Simulation summary

PET-MAD-S 1.6 (machine-learned potential) predicts that cubic CoSe2 (uniaxially strained by +1% along [111]) has a strain energy of 0.675 meV/atom and a uniaxial stress (+ tensile, − compressive) of 1.327 GPa.
r2SCAN predicts that LuSnPBr in R3m has a density of states within about 0.2 eV of the Fermi energy of 0.523 states/eV per atom and an average band velocity magnitude at EF of 2.595 10⁵ m/s.
PBE+U predicts that trigonal CrO8RbW2 in P-3m1, no. 164 has an enthalpy of formation of -2.2 eV/atom.
r2SCAN predicts that tetragonal Co2Fe3Pt7 in P-4m2, no. 115 has a net spin moment of 1.4 μB per atom.
SevenNet-l3i5 (machine-learned potential) predicts that ramsdellite MnO2 has a cell volume per atom of 11 A^3/atom. Experimentally, it has a volume of 9.96 Å³/atom (diffraction).
PBEsol gives monoclinic BaBi4CaMg4 in P2/m, no. 10 a calculated electronic band gap of 0.4 eV.
MACE-MPA-0 (machine-learned potential) gives cubic AuNi2Sb in Fm-3m, no. 225 an enthalpy of formation of 0.0 eV/atom.
LDA gives orthorhombic CaNb2O6Ta in Amm2, no. 38 (fixed BaTaNb2O6 cell) an average nearest-neighbour interatomic distance of 2.023 Å and an average distance from the Ca site to its 10 nearest neighbors of 2.651 Å.
PBE predicts that orthorhombic NbO10Ta3 in Amm2, no. 38 (biaxially strained by -1.2% in the (001) plane) has a calculated electronic band gap of 2.9 eV.
r2SCAN gives cubic BiLi3 in Fm-3m, no. 225 an a of 6.682 Å, a theoretical density of 5.116 g/cc and an average nearest-neighbour interatomic distance of 2.893 Å. In experiments on it, a = 6.722 Å (Fe3Si type) and the density is 5.03 g/cm³ (X-ray density).
AM05 gives NaCl-type CHf a cell volume per atom of 12 A^3/atom.
r2SCAN predicts that Zr3GeO8 in Pmmm has a directionally averaged hole effective mass (harmonic mean) of 2.126 m0.
MACE-MPA-0 (machine-learned potential) gives TiNbO4 in I-4m2 a cell volume per atom of 13 A^3/atom.
SevenNet-l3i5 (machine-learned potential) predicts that rhombohedral N5Sc3Y2 in R-3m, no. 166 (biaxially strained by -2.25% in the (10-10) plane) has a strain energy of 15.93 meV/atom and an average in-plane normal stress (+ tensile, − compressive) of -9.132 GPa.
PBEsol gives rhombohedral HfN7Nb6 in R-3m, no. 166 a theoretical density of 9.327 g/cc, an average nearest-neighbour interatomic distance of 2.193 Å, an a of 3.109 Å, a c of 53.22 Å and an average distance from the Hf site to its 6 nearest neighbors of 2.205 Å.
PBEsol gives orthorhombic HfO4Sn in Cmmm, no. 65 (biaxially strained by +2% in the (001) plane) a cell volume per atom of 13 A^3/atom.
r2SCAN predicts that monoclinic GeIr2Ni6Si7 in Pm, no. 6 (biaxially strained by -0.5% in the (001) plane) has a calculated electronic band gap of 0.0 eV.
r2SCAN+rVV10 predicts that monoclinic Ge2S2Sc2Te3 in Cm, no. 8 (P = 1.5 GPa) has a calculated electronic band gap of 0.7 eV.
GFN1-xTB (tight binding) gives trigonal NbS2Se2W in P3m1, no. 156 (biaxially strained by +1.5% in the (0001) plane) a cell volume per atom of 18 A^3/atom.
PBE predicts that antiferrodistortive O3SrTi (biaxially strained by -3% in the (001) plane) (remark: doubtful) has a directionally averaged hole effective mass (harmonic mean) of 3.883 m0.
PBEsol gives orthorhombic O4TiV in Cmmm, no. 65 (uniaxially strained by -0.5% along [001]) a cell volume per atom of 10 A^3/atom.
PBE predicts that RuRhNi2Al4 in R-3m has a calculated electronic band gap of 0.0 eV.
r2SCAN gives monoclinic Al6IrMoTi in P2, no. 3 (P = 7.5 GPa) a density of states within about 0.2 eV of the Fermi energy of 0.463 states/eV per atom.
PBE predicts that tetragonal K2NbO6Ta in P4mm, no. 99 (biaxially strained by +1.6% in the (001) plane) has a strain along the (001) plane normal of -1.605 %.
r2SCAN predicts that trigonal CoNiPd in P3m1, no. 156 has a net spin moment of 1.0 μB per atom.
rVV10 gives orthorhombic GaN in Fmm2, no. 42 (P = 1.5 GPa) a H − H(P63/mmc) of -47.28 meV/atom.
r2SCAN+rVV10 gives SbNbS4 in P-6m2 (remark: doubtful: it includes the strain energy of another functional's geometry) an enthalpy of formation of -0.6 eV/atom.
PET-MAD-S 1.6 (machine-learned potential) predicts that tetragonal GaLaO4Sr in I4mm, no. 107 (biaxially strained by -1% in the (100) plane) has a cell volume per atom of 13 A^3/atom.
PBE+D3(BJ) gives rhombohedral Bi2S3Sb2Te3 in R3m, no. 160 (biaxially strained by +2% in the (001) plane) a strain energy of 5.707 meV/atom, an average in-plane normal stress (+ tensile, − compressive) of 1.597 GPa and a directionally averaged hole effective mass (harmonic mean) of 0.230 m0.
PBEsol gives hexagonal AgAuCo2 in P-6m2, no. 187 (uniaxially strained by +1.5% along [1-100]) an avg. transverse strain εT of -0.543 %.
PBEsol predicts that a sheet of HfTeS2 (remark: doubtful: it includes the strain energy of another functional's geometry) has an enthalpy of formation of -1.1 eV/atom.
PBE gives monoclinic GeO6Si2 in C2, no. 5 (-2.4% strain along the [001] axis, no transverse cell relaxation) an average nearest-neighbour interatomic distance of 1.643 Å.